Computed values

NaNdS2 in R-3m by revPBE -> net spin moment 0.75 μB/atom
ScGdTe$_{2}$ in #166, -1.6% [1-100] uniaxial strain by DFT (PBE) (remark: doubtful) -> N(E) within ~0.2 eV of E$_{F}$ 0.995 states/eV per atom, spin polarization P close to the Fermi level -44.18 %
CdCl2-type nickel dichloride by rVV10 -> c$_{44}$ 6.60 GPa, largest local spin magnetic moment μ$_{spin}$ 1.483 μB, Poisson's ratio (Voigt–Reuss–Hill average) 0.285 [experimental value: ordered moment = 2.11 μB (CdCl2 type, for Ni)]
ordered PbS$_{0.5}$Se$_{0.5}$, freestanding sheet, uniaxial strain of +4% parallel to the shortest primitive vector, no Poisson relaxation by vdW-DF-cx (remark: doubtful) -> electron affinity 3.43 eV
C (carbon) in #227, biaxial ε$_{∥}$ = +2.4%, (001) plane by LCBOP (force field) (remark: without LO-TO splitting) -> ω$_{max}$(Γ) 1163 cm⁻¹ [experimental value: unstrained C (diamond, Fd-3m): highest zone-centre phonon = 1332 cm⁻¹ (single crystal, Raman)]
paraelectric LN, biaxial ε$_{∥}$ = +1.5%, (0001) plane by DFT (PBE) -> length of lattice vector a 5.300 Å, c-axis length 13.64 Å, density 4.439 g/cc, average nearest-neighbor distance 2.009 Å, shortest Li–X distance (X in the first shell) 2.042 Å, maximum distance from Li to its first-shell neighbors 2.042 Å [experimental value: unstrained LiNbO3 (R-3c): a = 5.138, c = 13.499 Å (diffraction); unstrained LiNbO3 (trigonal 3m, R3c): density = 4.64 g/cm³ (single crystal)]
ordered InGa$_{0.5}$Al$_{0.5}$O$_{3}$ in #187, biaxial ε$_{∥}$ = +3%, (11-20) plane by HSE06@PBE -> computed energy band gap 2.83 eV
15R-SiC in R3m by DFT (PBEsol) -> effective mass of electrons 0.34 mₑ [experimental value: electron mass = 1 m_e (15R)]
VTiSr$_{2}$O$_{6}$ in #123 by DFT-LDA (remark: doubtful: it includes the strain energy of another functional's geometry) -> formation energy from the elements -3.59 eV/atom
SrSn3O4, sheet by PW91 (remark: doubtful) -> electron affinity 1.32 eV
8H-zinc(II) sulfide in #186, biaxial ε$_{∥}$ = -1.2%, (0001) plane by DFT (PBEsol) -> harmonic average of the effective mass of holes over crystal directions 0.414 mₑ, total energy per atom referenced to zero strain 3.045 meV atom⁻¹, mean in-plane stress (negative in compression) -1.969 GPa [experimental value: unstrained ZnS (phase not stated): hole mass = 0.57 m_e (average weighted mass)]
ordered Si$_{0.5}$Ge$_{2.5}$C in #156 by r2SCAN meta-GGA -> computed energy band gap 0.00 eV
ordered Sn$_{1.5}$Ge$_{0.5}$SiN$_{4}$ in #6, biaxial ε$_{∥}$ = -1%, (100) plane by MACE-MPA-0 (machine-learned potential) -> total energy per atom referenced to zero strain 1.736 meV atom⁻¹, mean in-plane stress (negative in compression) -1.999 GPa
FePtPdNi in Pmmm, at 8 GPa by DFT (PBE) -> mean atomic volume 13.1 Å^3/atom
CrN (chromium mononitride) in #139, biaxial ε$_{∥}$ = -1.2%, (100) plane by MACE-MPA-0 (machine-learned potential) -> total energy per atom referenced to zero strain 1.415 meV atom⁻¹, mean in-plane stress (negative in compression) -2.300 GPa
GeP (germanium phosphide), freestanding sheet, isotropic in-plane strain of +1.5% by WC -> electron affinity 4.07 eV
LiInO$_{2}$ (lithium indium oxide) in #166 by PBE+U -> computed energy band gap 2.43 eV [experimental value: LiInO2 (I41/amd): optical gap = 4.0 eV (from a Tauc plot, at an unstated temperature, by diffuse reflectance, on a powder)]
Zr$_{5}$Te$_{2}$Se$_{2}$ in #12, +2% biaxial (100) strain at constant perpendicular cell length by DFT-LDA -> average nearest-neighbor distance 2.788 Å, shortest Se–X distance (X in the first shell) 2.722 Å, maximum distance from Se to its first-shell neighbors 2.832 Å
MgF2 in Pnma by DFT (PBE) -> mean atomic volume 10.9 Å^3/atom [experimental value: MgF2 (P42/mnm): volume = 10.88 Å³/atom (diffraction)]
NdAlGe in I41md, +2.4% biaxial strain in the (001) plane by LAK -> N(E) within ~0.2 eV of E$_{F}$ 0.951 states/eV per atom, spin polarization P close to the Fermi level 73.09 %, largest local spin magnetic moment μ$_{spin}$ 3.013 μB, total energy per atom referenced to zero strain 9.862 meV atom⁻¹, mean in-plane stress (negative in compression) 2.805 GPa [experimental value: unstrained NdAlGe (tetragonal LaPtSi type, I41md): ordered moment = 3.03 μB (for Nd, 1.5 K, single crystal neutron diffraction)]
PbSi$_{4}$C$_{5}$ in #160 by DFT (PBE) -> mean atomic volume 12.0 Å^3/atom
wurtzite GaN in P63mc, at 3 GPa by HSE06+SOC -> computed energy band gap 3.06 eV [experimental value: GaN (2H, P63mc) at ambient pressure: band gap = 3.4 eV]
AlIn$_{2}$N$_{3}$ in #36, biaxial ε$_{∥}$ = +0.75%, (100) plane by DFT (PBEsol) -> maximum distance from In to its first-shell neighbors 2.193 Å, out-of-plane strain ε$_{⊥}$ for the (100) orientation -0.594 %
SiSn in Imm2 by DFT (PBE) -> incompressibility 51 GPa